Computed values

1T-SnSe₂ in P3̄m1 (pressure: 1 GPa) was studied in DFT (LDA) (remark: doubtful: the gap is so narrow that the bands may be crossed or inverted), where its calculated band gap equals 0.04 eV. As measured, SnSe2 (P-3m1) has a band gap of 1.0 eV (n-type).
Within DFT-HSE06, CdP₄ in P2₁/c is found to have a calculated smallest direct gap of 1.248 eV. As measured, it has a band gap of 0.91 eV.
Within DFT-HSE06, ZnSnMg₄O₆ in C2/m is found to have a calculated band gap of 1.61 eV.
YCN2F in Cmcm was studied in PET-OMAD-S (machine-learned potential), where its volume equals 11.5 Å³/atom.
Within DFT-PBEsol, NaSr2InI2Br4 in P1 (at 2 GPa) is found to have a lowest optical phonon at the zone centre (negative if imaginary) of 32.06 cm⁻¹, a mean electronic relative permittivity of 4.306 and a long-wavelength refractive index (mean over directions) of 2.075.
Within DFT-r2SCAN, Ga₄PAs₂Sb in P4̄m2 is found to have a calculated smallest direct gap of 0.763 eV.
Within BEEF-vdW, YLa₃O in Pm3̄m is found to have a highest zone-centre vibration of the computed cell of 258.7 cm⁻¹, an energy of mixing from La4O and Y4O in the Pm-3m structure of -29.96 meV/atom, a Poisson's ratio (Hill average) of 0.273, a longitudinal speed of sound in a polycrystal of 3.808 km/s, a transverse speed of sound in a polycrystal of 2.129 km/s and an elastic Debye temperature of 231.5 K.
Within vdW-DF2, KBeP in P-6m2 is found to have a calculated smallest direct gap of 1.133 eV.
Within HSE12s, Ga₂Ir₂YMg in P3̄m1 (remark: without LO-TO splitting) is found to have a highest zone-center phonon frequency of 316 cm-1.
Within DFT-r2SCAN, Ir₄TiSc₃ in P4/mmm is found to have a resistivity from phonons at 300 K (in the basal plane) of 22.14 μΩ cm, a resistivity from phonons at 300 K (along c) of 7.839 μΩ cm and an electrons' mean free path at 300 K of 15.74 nm.
Within SCAN+rVV10, BaAuAgGe2 in I-4m2 is found to have a formation energy of -0.54 eV/atom.
Within DFT-PBEsol, Al₈Si in I4/mmm is found to have a formation energy of 0.03 eV/atom.
Within DFT-HSE06, Ca₄Po₃Te in Pm3̄m is found to have a calculated band gap of 2.17 eV.
BaMgO2 in P4/mmm was studied in DFT-PBEsol, where its volume equals 16.4 Å³/atom.
Within DFT-PBEsol, TaBaO₃ in Pm3̄m is found to have a volume of 13.5 Å³/atom.
LaYV2O8 in I-4 was studied in DFT (LDA), where its volume equals 12.1 Å³/atom.
Within DFT-HSE06, B₄P₃Sb in P3m1 is found to have a calculated band gap of 0.70 eV.
InAgNi₄ in Cmmm was studied in DFT-PBEsol, where its formation energy equals 0.05 eV/atom.
Within AM05, ZnCd₆S₇ in R3m is found to have a hole mass (harmonic mean over directions) of 0.345 m_e.
Within r2SCAN+rVV10, ZnHg₂MgS₄ in R3m is found to have a volume of 23.1 Å³/atom.
Within TASK, BaO in P6₃/mmc is found to have a calculated band gap of 3.93 eV. Measurements on BaO (rocksalt, Fm-3m) find a band gap of 4.0 eV.
AgKAsCl₆ in C2 was studied in DFT-PBEsol (remark: doubtful: the average over energy may be far from the value at the Fermi level itself, and can even change the other way), where its density of states within about 0.2 eV of the Fermi level equals 0.577 states/eV per atom.
Within PET-OMat-S (machine-learned potential), ZnHf₂N in R3̄m (under biaxial strain of -1.2% in the (0001) plane) is found to have an energy relative to the unstrained cell of 4.271 meV/atom and a mean in-plane stress, positive in tension of -3.707 GPa.
NbMoN in P4/nmm was studied in optB88-vdW, where its volume equals 12.6 Å³/atom.
AlTi₂N in P6₃/mmc ((0001) plane strained biaxially by +1%, remaining dimensions unchanged) was studied in DFT-HSE06 (remark: without LO-TO splitting), where its highest zone-center phonon frequency equals 599 cm-1.
Within DFT-HSE06, Ta₇Zr in P4/mmm is found to have a formation energy of 0.07 eV/atom.
gamma-InSe in R3m (pressure: 3 GPa) was studied in r2SCAN+D4, where its volume equals 27.3 Å³/atom.
Within PET-OMat-S (machine-learned potential), Cu₂YCaGe₂ in P3̄m1 is found to have a bulk modulus of 66 GPa.
Within GFN1-xTB (tight binding), B₂NAs in Pmn2₁ is found to have a volume of 9.5 Å³/atom.
CuCa₂O₃ in Immm (uniaxially strained by -3% along [100]) was studied in DFT-PBEsol (remark: without LO-TO splitting), where its highest zone-center phonon frequency equals 646 cm-1. As measured, unstrained CuCa2O3 (Immm) has a highest zone-centre phonon of 670 cm⁻¹ (powder, FTIR transmission).
V₃ZrTi₄Ge₄ in I4̄2m was studied in PET-MAD-S 1.6 (machine-learned potential), where its volume equals 15.9 Å³/atom.
Within DFT-PBEsol, Sn₅ZrO₃ in P31m (remark: doubtful) is found to have a density of states within about 0.2 eV of the Fermi level of 0.481 states/eV per atom.